Simulation summary

Co2In9K (space group P6/mmm), -1.5% (10-10) biaxial strain by MACE-MPA-0 (machine-learned potential) → cell volume per atom 24.2 Å3/atom [experiment: unstrained Co2In9K (P6/mmm): volume = 23.63 Å³/atom (293 K, diffraction)]
GeO2Pb (space group P4/nmm) by DFT (LDA) → calculated band gap 1.19 eV